- HfWN2 (11-20) surface in P-6m2, #187, 4.4 Å film: PBE workfunction 4.02 eV
- ZnZrO3 in R3c, #161: PBEsol static εr 32.0
- Ag3Cd in Pnnm, #58: MACE-MPA-0 (machine-learned potential) volume per atom 18.7 Å3/atom
- ordered W0.5Mo0.5Si2 in C2/m, #12: PET-MAD-S 1.6 (machine-learned potential) lowest optical-branch frequency at the BZ center (negative for an imaginary mode) 118.1 1/cm
- NaLaZn2Cd2P4 in Pm, #6: PET-MAD-S 1.6 (machine-learned potential) Hill-averaged shear modulus GH 28.33 GPa, E_VRH 73.20 GPa, highest Γ-point phonon frequency of the simulation cell 333.0 1/cm, ΔE_mix vs. P2/m NaLaCd4P4 and P2/m NaLaZn4P4 36.93 meV atom⁻¹
- GaScN2 in R3m, (11-20) surface, 9.9 Å film: HSE06 computed direct band gap 2.824 eV
- rock-salt TiC (001) surface, 10.7 Å film: revPBE (remark: doubtful: it includes the strain energy of another functional's geometry) surface energy per unit area 1.47 J m-2 [observed: TiC (Fm-3m): mean surface energy 1.19 J/m² (face)]
- IrRu2NiGe2 (001) surface in P-4m2, #115, 6.2 Å film: PBE workfunction 4.49 eV
- ordered Zr0.5Ti0.5O2 in Pmmm, #47: LDA (remark: doubtful: it includes the strain energy of another functional's geometry) formation energy -3.50 eV/atom [observed: ZrTiO4 (alloy, Pbcn): formation enthalpy -2024 kJ/mol (298 K, oxide-melt solution calorimetry)]
- theta-Al2O3 in C2/m: LDA (remark: doubtful: it includes the strain energy of another functional's geometry) formation energy -3.34 eV/atom [observed: Al2O3 (rhombohedral, R-3c): formation enthalpy -1675.7 kJ/mol (298 K)]
- Mg3Cd3SeTe5 in P3m1, #156, neutral selenium interstitial (Se_i), 36-atom cell: HSE06@PBE computed largest spacing between adjacent energy levels near the Fermi level 1.900 eV, computed energy gap between occupied and unoccupied states 1.900 eV
- GaP, (0001)-oriented slab, about 13 Å thick: PBE lattice parameter a 3.881 Å, average nearest-neighbor distance ⟨dNN⟩ 2.339 Å, thickness d from the bottommost to the topmost atom 10.47 Å
- layered LiCoO2 in R-3m: RPBE formation energy -1.37 eV/atom [observed: formation enthalpy -679.6 kJ/mol (powder, 300 K)]
- NaMnH4 in Cmmm, (010) surface, 6.8 Å film: PBEsol extent of the slab's atomic coordinates along the surface normal 5.839 Å, shortest interatomic contact 1.635 Å
- PtPdTe4 in P21/c, #14, neutral tellurium on the platinum site (Te_Pt), 24-atom cell: rev-vdW-DF2 mean outward relaxation of the nearest neighbours around the defect 0.248 Å, maximum host-atom displacement Δr_max 0.262 Å
- ordered Hf0.5Zr0.5O2 (100) surface in Pmmn, #59, 7.2 Å film: MACE-MPA-0 (machine-learned potential) surface energy per unit area 0.87 J m-2
- ordered Zr0.75Ti0.25O2 in I-42m, #121, neutral vacant zirconium site (Va_Zr) (8-fold site), 24-atom cell: PBE computed energy gap between occupied and unoccupied states 0.000 eV
- SiO2 in C2: HSE06@PBE computed largest spacing between adjacent energy levels near the Fermi level 7.535 eV, computed energy gap between occupied and unoccupied states 7.535 eV [observed: SiO2 (amorphous): band gap 8.9 eV (approximate)]
- Se in Pm-3m, #221, sulfur substitutional (S_Se), 1 in 64: optB88-vdW (remark: doubtful: it includes the strain energy of another functional's geometry) substitution energy 0.24 eV
- InSb, (110)-oriented slab, about 9 Å thick, with As for the outermost Sb: PBE electron affinity 4.16 eV
- InGa3N4 in P3m1: B3LYP computed largest spacing between adjacent energy levels near the Fermi level 2.367 eV, computed energy gap between occupied and unoccupied states 2.367 eV [observed: In0.25Ga0.75N (alloy, wurtzite, P63mc): band gap 2.71 eV (film, spectroscopic ellipsometry)]
- ordered Sc0.5Al0.25In0.25N in Cm, #8: B3LYP computed band gap 2.91 eV
- CdHg2Te3 in P3m1, #156, bismuth dopant on a tellurium site (Bi_Te) (next to 1 Cd and 3 Hg), 1 in 12: PBE0 (remark: doubtful) net spin magnetic moment per cell 0.000 μ_B, largest local magnetic moment (spin contribution) 0.000 μ_B
- Ga4AlAs5 in Cm, (010) surface, 4.1 Å film: PBE surface energy per unit area 0.47 J m-2